{"compound": "hexagonal close-packed rhenium", "system": "biaxial ε_∥ = +1.2%, (0001) plane", "method": "GGA-PBEsol", "unit-cell edge length a [Å]": 2.784, "c-axis length [Å]": 4.404, "D_calc [g/cm3]": 20.92, "mean distance to the closest neighbouring atom [Å]": 2.726, "shortest Re nearest-neighbour distance [Å]": 2.726, "maximum distance from Re to its first-shell neighbors [Å]": 2.784, "observed": "unstrained Re (P63/mmc): density 21.02 g/cm³ (given as specific gravity); unstrained Re (hcp, P63/mmc): a = 2.761, c = 4.458 Å (X-ray diffraction)"}
{"compound": "germanium", "method": "GGA-PBEsol", "unit-cell edge length a [Å]": 5.674, "D_calc [g/cm3]": 5.283, "mean distance to the closest neighbouring atom [Å]": 2.457, "average distance from Ge to its 4 nearest neighbors [Å]": 2.457, "observed": "a = 5.658 Å (diamond, table headed low temperature), density 5.323 g/cm³ (cubic, 298 K)"}
{"compound": "indium monophosphide", "system": "at a pressure of 4 GPa", "method": "GGA-PBEsol", "unit-cell edge length a [Å]": 5.771, "D_calc [g/cm3]": 5.037, "mean distance to the closest neighbouring atom [Å]": 2.499, "shortest P nearest-neighbour distance [Å]": 2.499, "maximum distance from P to its first-shell neighbors [Å]": 2.499, "relative change in volume ΔV/V_0 [%]": -5.128, "observed": "InP (F-43m) at ambient pressure: a = 5.87 Å (300 K); InP (cubic -43m, F-43m) at ambient pressure: density 4787 kg/m³"}
{"compound": "rock-salt barium monosulfide", "system": "biaxial ε_∥ = +1.5%, (111) plane", "method": "GGA-PBEsol", "unit-cell edge length a [Å]": 6.374, "D_calc [g/cm3]": 4.346, "mean distance to the closest neighbouring atom [Å]": 3.187, "shortest Ba nearest-neighbour distance [Å]": 3.187, "maximum distance from Ba to its first-shell neighbors [Å]": 3.187, "out-of-plane strain ε_⊥ for the (111) orientation [%]": -1.461, "observed": "unstrained BaS (NaCl (B1) type, Fm-3m): a = 6.381 Å; unstrained BaS (cubic, Fm-3m): density 4.25 g/cm³ (298 K)"}
{"compound": "cubic boron nitride", "method": "GGA-PBEsol", "unit-cell edge length a [Å]": 3.607, "D_calc [g/cm3]": 3.511, "mean distance to the closest neighbouring atom [Å]": 1.562, "shortest B nearest-neighbour distance [Å]": 1.562, "maximum distance from B to its first-shell neighbors [Å]": 1.562, "observed": "a = 3.615 Å (zincblende, 298 K), density 3.49 g/cm³ (cubic, polycrystal, compact pressed at 2440 C, no residual graphitic BN, water immersion)"}
{"compound": "KLaS2", "space_group": "R-3m", "method": "GGA-PBEsol", "unit-cell edge length a [Å]": 4.242, "c-axis length [Å]": 21.70, "D_calc [g/cm3]": 3.567, "mean distance to the closest neighbouring atom [Å]": 2.966, "shortest K nearest-neighbour distance [Å]": 3.228, "maximum distance from K to its first-shell neighbors [Å]": 3.228, "observed": "a = 4.264 Å (α-NaFeO2 type, X-ray diffraction)"}
{"compound": "potassium yttrium sulfide (KYS₂)", "space_group": "R3̄m", "system": "at a pressure of 4 GPa", "method": "GGA-PBEsol", "unit-cell edge length a [Å]": 3.905, "c-axis length [Å]": 21.10, "D_calc [g/cm3]": 3.434, "mean distance to the closest neighbouring atom [Å]": 2.782, "shortest S nearest-neighbour distance [Å]": 2.695, "maximum distance from S to its first-shell neighbors [Å]": 2.695, "observed": "KYS2 (α-NaFeO2 type, R-3m) at ambient pressure: a = 4.022, c = 21.85 Å"}
{"compound": "Na2O", "space_group": "Fm-3m", "system": "at 7.5 GPa", "method": "GGA-PBEsol", "unit-cell edge length a [Å]": 5.315, "D_calc [g/cm3]": 2.741, "mean distance to the closest neighbouring atom [Å]": 2.302, "shortest Na nearest-neighbour distance [Å]": 2.302, "maximum distance from Na to its first-shell neighbors [Å]": 2.302, "relative change in volume ΔV/V_0 [%]": -11.15, "observed": "Na2O (Fm-3m) at ambient pressure: density 2.36 g/cm³; Na2O (fcc, Fm-3m) at ambient pressure: a = 5.56 Å (298 K)"}
{"compound": "lithium scandium sulfide (LiScS₂)", "space_group": "R3̄m", "system": "uniaxial [11̄00] strain of +2.25%", "method": "GGA-PBEsol", "unit-cell edge length a [Å]": 3.704, "c-axis length [Å]": 17.89, "D_calc [g/cm3]": 2.756, "mean distance to the closest neighbouring atom [Å]": 2.571, "shortest S nearest-neighbour distance [Å]": 2.558, "maximum distance from S to its first-shell neighbors [Å]": 2.656, "observed": "unstrained LiScS2 (R-3m): a = 3.687 Å (powder diffraction)"}
{"compound": "Co-Cu-Al compound CoCuAl₃", "space_group": "P3m1", "method": "GGA-PBEsol", "unit-cell edge length a [Å]": 4.040, "c-axis length [Å]": 4.894, "D_calc [g/cm3]": 4.883, "mean distance to the closest neighbouring atom [Å]": 2.410}